Simulation summary

| Crystal | Symmetry | Case | Method | Remark | Result | experimental value |
|---|---|---|---|---|---|---|
| VRu3 | Pm-3m | on the lattice of VCo3 | rSCAN | - | density of states within about 0.2 eV of the Fermi level 0.771 states/eV per atom; mean Fermi velocity 6.439 10⁵ m/s | - |
| Ca4CdSn2 | R-3m | - | PBEsol | - | density of states within about 0.2 eV of the Fermi level 0.212 states/eV per atom | - |
| Ga₂AsTe | P6₃/mmc, hexagonal | - | HSE06 | doubtful | density of states within about 0.2 eV of the Fermi level 0.295 states/eV per atom | - |
| Ti₂Mo₂AgCu₅ | P4mm, tetragonal | - | r2SCAN | - | density of states within about 0.2 eV of the Fermi level 0.433 states/eV per atom; spin polarisation near the Fermi level 3.57 %; largest spin moment on one atom 0.343 μB | - |
| Pt₄Ni₅ | I4/mmm, tetragonal | - | BEEF-vdW | - | density of states within about 0.2 eV of the Fermi level 1.547 states/eV per atom; spin polarisation near the Fermi level -56.86 %; largest spin moment on one atom 0.752 μB | - |
| Ag₇Si₂ | P3̄m1, trigonal | - | r2SCAN | - | density of states within about 0.2 eV of the Fermi level 0.263 states/eV per atom | - |
| Au₃Ga | Immm, orthorhombic | - | WC | - | density of states within about 0.2 eV of the Fermi level 0.222 states/eV per atom; mean Fermi velocity 8.725 10⁵ m/s | - |
| SrY₂S₃ | P3̄m1, trigonal | starting from P3̄m1 structure 2 | WC | - | density of states within about 0.2 eV of the Fermi level 0.338 states/eV per atom | - |
| NpIr2 | Fd-3m | - | HSE12s | - | density of states within about 0.2 eV of the Fermi level 0.567 states/eV per atom; spin polarisation near the Fermi level 48.05 %; largest spin moment on one atom 3.790 μB | ordered moment = 0.6 μB (cubic Laves phase (MgCu2 type), for Np, neutron diffraction or Mössbauer) |
| Pd₂Si (palladium silicide) | P6₃/mmc, hexagonal | P = 20 GPa | LDA | - | density of states within about 0.2 eV of the Fermi level 0.403 states/eV per atom | - |
| Ba₂Zn₃ | R3̄m, rhombohedral | - | vdW-DF | - | density of states within about 0.2 eV of the Fermi level 0.949 states/eV per atom | - |
| LaHf | Pm-3m | - | HSE06 | doubtful | density of states within about 0.2 eV of the Fermi level 0.766 states/eV per atom; mean Fermi velocity 3.995 10⁵ m/s | - |
| LiZrPtIn | P4/nmm, tetragonal | - | mTASK | - | density of states within about 0.2 eV of the Fermi level 0.153 states/eV per atom | - |
| Hf2NbMo3 | R-3m | -2% biaxial strain in the (0001) plane | HSE06 | - | density of states within about 0.2 eV of the Fermi level 0.442 states/eV per atom; energy relative to the unstrained cell 16.46 meV/atom; mean in-plane stress, positive in tension -7.461 GPa | - |
| FePt₃ | I4/mmm, tetragonal | +1.5% (001) biaxial strain | HSE12s | - | density of states within about 0.2 eV of the Fermi level 0.536 states/eV per atom; spin polarisation near the Fermi level -50.28 %; largest spin moment on one atom 3.915 μB | unstrained FePt3 (Pm-3m): ordered moment = 3.3 μB (for Fe, neutron diffraction) |
| Mg₄IrCu₃ | P4/mmm, tetragonal | - | LDA | - | density of states within about 0.2 eV of the Fermi level 0.396 states/eV per atom | - |